Simulation summary

CsInCl<sub>4</sub> in P4<sub>2</sub>/nmc by HSE06@PBE -> calculated smallest direct gap 5.242 eV
MgZnO2 in P3m1 by DFT (PBE) -> calculated smallest direct gap 1.733 eV [experiment: MgZnO2 (alloy, P63mc): band gap = 4.5 eV (film)]
1T-HfSe2 in P-3m1, +3% biaxial strain in the (0001) plane by hybrid DFT (HSE06) -> calculated smallest direct gap 1.915 eV [experiment: unstrained HfSe2 (1T, P-3m1): smallest direct gap = 2.02 eV (reflectivity)]
SiGe in P-6m2 by DFT (LDA) -> calculated smallest direct gap 0.491 eV
In<sub>2</sub>SeS in Pm by HSE06@PBE -> calculated smallest direct gap 1.147 eV
PbZn<sub>5</sub>S<sub>3</sub>Se<sub>3</sub> in Cm by DFT (r2SCAN) -> calculated smallest direct gap 2.047 eV
BiCuSeO in P4/nmm by WC -> calculated smallest direct gap 0.240 eV
CdHgS<sub>2</sub> in P3m1, +0.8% biaxial strain in the (10-10) plane by DFT (LDA) -> calculated smallest direct gap 0.278 eV
ScAlO3 in R32, -1% biaxial strain in the (0001) plane by DFT (PBE) -> calculated smallest direct gap 4.515 eV
LuF<sub>3</sub> in P-3m1 by DFT (LDA) -> calculated smallest direct gap 6.493 eV
Cs2Sn2Cl3Br3 in Pmm2, -1.2% biaxial strain in the (001) plane by hybrid DFT (HSE06) -> calculated smallest direct gap 1.243 eV [experiment: unstrained CsSnCl1.5Br1.5 (alloy, Pm-3m): band gap = 2.26 eV (diffuse reflectance)]
diamond (C), -1% biaxial strain in the (001) plane by GW (G₀W₀@PBE) -> calculated smallest direct gap 7.338 eV [experiment: unstrained C (diamond, Fd-3m): smallest direct gap = 7.4 eV (298 K)]
orthorhombic perovskite KNbO<sub>3</sub> by DFT (r2SCAN) -> calculated smallest direct gap 3.252 eV
InSe, 2D form, -1.5% biaxial strain in its plane by HSE06@PBE -> calculated smallest direct gap 2.363 eV
ZrTi<sub>3</sub>O<sub>8</sub> in C222, +3% biaxial strain in the (010) plane, other dimensions held by hybrid DFT (HSE06) -> calculated smallest direct gap 3.482 eV
KAsO2 in Pbcm, +1% biaxial strain in the (100) plane by PBE0@PBE -> calculated smallest direct gap 5.962 eV